First-principles data

According to DFT-HSE06, BaCuZn$_2$ in Cmcm has a calculated band gap E$_g$ of 0.00 eV.
At the HSEsol+SOC level, RuCoAg$_2$Al$_6$ in P3m1 shows a calculated band gap E$_g$ of 0.00 eV.
At the DFT-PBEsol level, Y$_5$ScSb$_6$ in C2/m (+1.5% biaxial strain in the (001) plane) shows a calculated band gap E$_g$ of 0.00 eV.
According to PBEsol+U, Sr$_2$TiSnO$_6$ in Fm$\bar{3}$m has a calculated band gap E$_g$ of 3.14 eV.
At the DFT-HSE06 level, MgGeP2 in I-42d (+3% biaxial strain in the (001) plane) shows a calculated band gap E$_g$ of 1.84 eV. Experimentally, unstrained MgGeP2 (sphalerite, F-43m) has a band gap of 2.0 eV.
According to HSE06+D3, HgN$_3$ in P2$_1$/c has a calculated band gap E$_g$ of 3.45 eV.
According to DFT-HSE06, SnHgSeTe in I$\bar{4}$m2 has a calculated band gap E$_g$ of 0.00 eV.
According to DFT-HSE06, CuAlSe$_2$ in R3m has a calculated band gap E$_g$ of 0.22 eV. In the lab, CuAlSe2 (chalcopyrite, I-42d) shows a band gap of 2.67 eV (298 K).
According to RS-DDH, XeC$_2$O$_4$F$_2$ in C2/m (at 1 GPa) has a calculated band gap E$_g$ of 7.05 eV.
According to HSE03, Nb$_3$VSe$_{10}$ in Pm has a calculated band gap E$_g$ of 0.21 eV.
At the PBEsol+DMFT level, Ti2Co4GaAl in P4/mmm shows a calculated band gap E$_g$ of 0.00 eV.
At the HISS level, Nb$_{10}$Pb$_7$ in P$\bar{3}$1m (-1.6% biaxial strain in the (0001) plane) shows a calculated band gap E$_g$ of 0.00 eV.
At the MS1 level, AuCu$_2$Sn$_3$ in P6$_3$/mmc shows a calculated band gap E$_g$ of 0.00 eV.
At the HSEsol level, cubic CaTiO3 in Pm-3m shows a calculated band gap E$_g$ of 3.29 eV. Experiment gives CaTiO3 (orthorhombic, Pnma) a band gap of 3.6 eV.
According to r2SCAN+rVV10, HfNbSe2Te2 in C2/m (-0.5% biaxial strain in the (100) plane) has a calculated band gap E$_g$ of 0.00 eV.
According to DFT-r2SCAN, Sr2PtZn in P21/m has a calculated band gap E$_g$ of 0.00 eV.
At the DFT-HSE06 level, K$_2$SrTa$_2$O$_7$ in I4/mmm shows a calculated band gap E$_g$ of 3.63 eV. Experiment gives it an optical gap of 3.8 eV (roughly, at an unstated temperature, by diffuse reflectance, on a powder).
According to r2SCAN+rVV10, Hf$_5$MoCo$_4$ in P4/mmm (+4.5% shear strain between [100] and [001]) has a calculated band gap E$_g$ of 0.00 eV.
At the DFT-HSE06 level, ordered Sn$_{0.75}$Ge$_{0.25}$ in I$\bar{4}$2d (on the lattice of InSn3) shows a calculated band gap E$_g$ of 0.00 eV.
According to DFT-PBEsol, Cs2LiYI6 in Fm-3m (+2% uniaxial strain along [110], other dimensions held) has a calculated band gap E$_g$ of 2.91 eV.
At the rVV10 level, C6N6O3 in P21 (+1.5% biaxial strain in the (001) plane) shows a calculated band gap E$_g$ of 2.54 eV.
According to DFT-HSE06, Li5HCl4 in I4/mmm (-1% uniaxial strain along [110]) has a calculated band gap E$_g$ of 5.85 eV.
At the DFT-r2SCAN level, AlIn$_2$N$_2$P in P3m1 (+1.12% shear strain between [11-20] and [1-100]) shows a calculated band gap E$_g$ of 0.00 eV.
According to revTPSS, RuCo$_2$Ni$_2$Si$_{10}$ in R3m has a calculated band gap E$_g$ of 0.00 eV.
According to optPBE-vdW, Co$_7$Pd$_2$ in P$\bar{3}$1m has a calculated band gap E$_g$ of 0.00 eV.
At the DFT-HSE06 level, Y4RuNi3 in I4/mmm (-0.75% biaxial strain in the (001) plane) shows a calculated band gap E$_g$ of 0.00 eV.
At the optB88-vdW level, RuGa in Immm shows a calculated band gap E$_g$ of 0.00 eV.
According to DFT-HSE06, V$_2$MoGe$_2$ in P4/mbm (-1% biaxial strain in the (110) plane) has a calculated band gap E$_g$ of 0.00 eV.
According to DFT-PBEsol, Cd$_3$Pb$_5$O$_8$ in Cm (on the lattice of Sr3Pb5O8) has a calculated band gap E$_g$ of 1.22 eV.
At the r2SCAN+rVV10 level, C$_8$H$_9$NOS in P$\bar{1}$ (at 4.5 GPa) shows a calculated band gap E$_g$ of 3.52 eV.
At the DFT-PBEsol level, Ti3NbC3 in Cmcm shows a calculated band gap E$_g$ of 0.00 eV.
At the DFT-HSE06 level, ZrHf$_4$Co in P4/mmm (+2.4% uniaxial strain along [001], other dimensions held) shows a calculated band gap E$_g$ of 0.00 eV.